When Nb8CuNi3Pt12 [R-3m] is calculated with BEEF-vdW, the DOS within ~0.4 eV of EF is 1.174 states/eV per atom.

We ran DFT-LDA on GeSn10C3 [R3m] and found that its DOS within ~0.4 eV of EF is 0.361 states/eV per atom.

When InSb2Se4 [Cm] (chemically ordered, Cm) is calculated with rev-vdW-DF2, the DOS within ~0.4 eV of EF is 0.344 states/eV per atom and the configurational energy relative to the ordered C2/m structure containing 40% unlike pairs is 3.255 meV per atom.

We ran HSE06 hybrid DFT on chromium diarsenide [Pa-3] and found that its DOS within ~0.4 eV of EF is 0.595 states/eV per atom, its spin polarisation near the Fermi level is -20.58 % and its largest single-site spin moment (m_max) is 3.272 Bohr magnetons.

When TiCoRhSi [Cmmm] ((001)-plane biaxial strain: +1%) is calculated with GGA-PBEsol, the DOS within ~0.4 eV of EF is 0.649 states/eV per atom, the strain energy is 3.357 meV per atom and the average in-plane stress (tensile positive) is 4.453 GPa.

We ran GGA-PBEsol on Ta5Ga3 [I4/mcm] (+1.6% biaxial strain in the (110) plane) and found that its DOS within ~0.4 eV of EF is 0.617 states/eV per atom, its strain energy is 9.566 meV per atom and its average in-plane stress (tensile positive) is 5.736 GPa.

We ran TASK on InGa6N5As2 [R3m] and found that its DOS within ~0.4 eV of EF is 0.089 states/eV per atom.

We ran GGA-PBEsol on Fe2Cr3S8 [R3m] (remark: doubtful) and found that its DOS within ~0.4 eV of EF is 0.555 states/eV per atom, its spin polarisation near the Fermi level is 55.38 % and its largest single-site spin moment (m_max) is 2.790 Bohr magnetons.

We ran LAK on LaCoNb2O7Br [P4/mmm] and found that its DOS within ~0.4 eV of EF is 0.238 states/eV per atom, its spin polarisation near the Fermi level is -97.82 % and its largest single-site spin moment (m_max) is 2.672 Bohr magnetons.

We ran rev-vdW-DF2 on InC4Se2F2 [P-1] and found that its DOS within ~0.4 eV of EF is 0.107 states/eV per atom.

We ran r²SCAN+D3(BJ) on VZrPt2S8 [P3m1] and found that its DOS within ~0.4 eV of EF is 0.269 states/eV per atom, its spin polarisation near the Fermi level is 68.41 % and its largest single-site spin moment (m_max) is 1.393 Bohr magnetons.

When FeSi5 [I4/mcm] ((001)-plane biaxial strain: -1%) is calculated with GGA-PBEsol, the DOS within ~0.4 eV of EF is 0.496 states/eV per atom, the strain energy is 2.701 meV per atom and the average in-plane stress (tensile positive) is -3.367 GPa.

When WNi2Si3 [Pmc2_1] ((100)-plane biaxial strain: +0.75%) is calculated with SCAN+rVV10, the DOS within ~0.4 eV of EF is 0.244 states/eV per atom.

When Hf3Ti2Se9Te [P3m1] (uniaxial strain ε = -4.5% along [11-20]) is calculated with rev-vdW-DF2 (remark: doubtful: the average over energy may be far from the value at the Fermi level itself, and can even change the other way), the DOS within ~0.4 eV of EF is 0.286 states/eV per atom.

We ran r²SCAN-L on Ba3Ta2CrO9 [P-3m1] ([0001] axis strained by +2%, remaining dimensions unchanged) and found that its DOS within ~0.4 eV of EF is 0.167 states/eV per atom, its spin polarisation near the Fermi level is -59.12 % and its largest single-site spin moment (m_max) is 2.366 Bohr magnetons.

We ran DFT-LDA on C14 YOs2 [P63/mmc] (+3.6% biaxial strain in the (0001) plane) and found that its DOS within ~0.4 eV of EF is 1.027 states/eV per atom.

We ran HSE06 hybrid DFT on Ag2CdSnSe3Te [Ama2] and found that its DOS within ~0.4 eV of EF is 0.170 states/eV per atom.

When Ni9GeSb2 [P4/mmm] (-3% uniaxial strain along [001], other dimensions held) is calculated with r2SCAN meta-GGA, the DOS within ~0.4 eV of EF is 0.649 states/eV per atom, the strain energy is 10.08 meV per atom and the axial stress under uniaxial loading (tensile positive) is -9.178 GPa.

When Sr4In2Au6Sn3Ge5 [Fmm2] is calculated with r²SCAN+SOC, the DOS within ~0.4 eV of EF is 0.264 states/eV per atom.

We ran optPBE-vdW on CuP2MoSe6 [C2/m] and found that its DOS within ~0.4 eV of EF is 0.449 states/eV per atom, its spin polarisation near the Fermi level is -5.46 % and its largest single-site spin moment (m_max) is 0.311 Bohr magnetons.

When Ti2Co2SiGe [P2_1/m] (at 8 GPa) is calculated with GGA-PBEsol, the DOS within ~0.4 eV of EF is 0.750 states/eV per atom.

We ran TM on Ir6Al5Si [Cmmm] and found that its DOS within ~0.4 eV of EF is 0.472 states/eV per atom.

We ran AM05 on LaY5Bi6 [C2/m] and found that its DOS within ~0.4 eV of EF is 0.180 states/eV per atom.

We ran OFR2 on AgSnBi [P-43m] and found that its DOS within ~0.4 eV of EF is 0.528 states/eV per atom.

We ran GGA-PBEsol on Pt5Ga3 [Pbam] (uniaxial strain ε = -1% along [001]) and found that its DOS within ~0.4 eV of EF is 0.295 states/eV per atom, its strain energy is 0.583 meV per atom and its axial stress under uniaxial loading (tensile positive) is -1.305 GPa.

We ran BEEF-vdW on U2Fe3Sn [P6_3/mmc] (remark: doubtful) and found that its DOS within ~0.4 eV of EF is 1.676 states/eV per atom, its spin polarisation near the Fermi level is -34.55 % and its largest single-site spin moment (m_max) is 1.539 Bohr magnetons.

We ran GGA-PBEsol on Mg2CoCuN2 [Pmmm] and found that its DOS within ~0.4 eV of EF is 0.414 states/eV per atom and its largest single-site spin moment (m_max) is 0.806 Bohr magnetons.

We ran GGA-PBEsol on BaCaZn2Sn2 [Imm2] (at 2 GPa) and found that its DOS within ~0.4 eV of EF is 0.306 states/eV per atom.

When uranium diantimonide [P4/nmm] (uniaxial strain ε = +1% along [100]) is calculated with GGA-PBEsol, the DOS within ~0.4 eV of EF is 2.147 states/eV per atom, the largest single-site spin moment (m_max) is 1.821 Bohr magnetons, the strain energy is 0.370 meV per atom and the axial stress under uniaxial loading (tensile positive) is 0.483 GPa. As measured, unstrained USb2 (P4/nmm) has an ordered moment of 1.88 μB (for U).

We ran DFT-LDA on AuGaF5 [P4/n] (remark: doubtful: differences from other cells or methods may come from unequal k-meshes, smearings or other settings) and found that its DOS within ~0.4 eV of EF is 0.278 states/eV per atom.

When La3Rh2ZnGa2 [Cm] is calculated with GGA-PBEsol, the DOS within ~0.4 eV of EF is 0.772 states/eV per atom and the energy per atom referenced to the Amm2 atomic arrangement is 0.240 meV per atom.

We ran r2SCAN meta-GGA on Sc4Pd4SnPb [P4/m] and found that its DOS within ~0.4 eV of EF is 0.482 states/eV per atom.